Computed values

Compound & Space group & System & Functional & VBM depth below vacuum [eV] & experiment \\
\hline
AlGa2Se2S & - & sheet & PBE0@PBE & 6.82 & - \\
Cu2O & Pn-3m & (111) surface, 4.9 Å film & HSE03 & 5.87 & ionisation energy = 5.78 eV ((111) face, 90 K, 6 eV laser photoemission) \\